Computed values

We ran DFT (PBEsol) on Cd4SnSiO8 in F-43m, #216 and found that its electron effective mass is 0.20 electron masses.

When ScGe2TaO6 in Amm2, #38 is calculated with DFT (PBEsol), the hole mass (harmonic mean over directions) is 0.800 m_e, the shear modulus (Hill average) is 35.85 GPa, the Young's modulus (Hill average) is 97.03 GPa, the Poisson's ratio (Hill average) is 0.353 and the longitudinal speed of sound in a polycrystal is 5.191 km/s.

When ordered Sc0.5In0.5N in P4/nmm, #129 is calculated with SOGGA11 (remark: without LO-TO splitting), the highest zone-center phonon is 603 cm⁻¹.

When Be2SnGeAs4 in I-4, #82 (under biaxial strain of +2% in the (001) plane) is calculated with DFT (PBEsol) (remark: without LO-TO splitting), the highest zone-center phonon is 535 cm⁻¹.

When copper indium sulfide (CuInS2) in R3m, #160 is calculated with r2SCAN meta-GGA (remark: without LO-TO splitting), the highest zone-center phonon is 342 cm⁻¹. In the lab, CuInS2 (I-42d) shows a highest zone-centre phonon of 328 cm⁻¹ (infrared spectroscopy).

We ran PBEsol+D3 on Au2Al2Se3S in P1, #1 and found that its hole mass (harmonic mean over directions) is 0.484 m_e.

We ran PBEsol+SOC on Y2Ge2O7 in C2/m (+1% biaxial strain in the (001) plane) and found that its volume is 14.1 Å³ per atom. In the lab, unstrained Y2Ge2O7 (P43212) shows a volume of 13.01 Å³/atom (295 K, diffraction).

When Ti2IrAl5 in C222, #21 is calculated with WC (remark: doubtful: it includes the strain energy of another functional's geometry), the formation energy is -0.48 eV per atom.

When MgCdSSe in P3m1, #156 (under biaxial strain of -1% in the (0001) plane) is calculated with DFT (PBEsol) (remark: without LO-TO splitting), the highest zone-center phonon is 319 cm⁻¹.

We ran Tersoff (force field) on Si5C in P3m1, #156 (under biaxial strain of +1.6% in the (0001) plane) (remark: without LO-TO splitting) and found that its highest zone-center phonon is 829 cm⁻¹.

We ran DFT-LDA on trimanganese silicide (Mn3Si) in P6_3/mmc, #194 (remark: not the ground state) and found that its calculated band gap is 0.00 eV. Experimentally, Mn3Si (Fm-3m) has a band gap of 0 eV (metallic, no gap).

When In2Sb2S3Se3 in R3m, #160 (under biaxial strain of +2% in the (0001) plane) is calculated with r2SCAN+D3(BJ), the lowest optical phonon at the zone centre (negative if imaginary) is 18.00 cm⁻¹.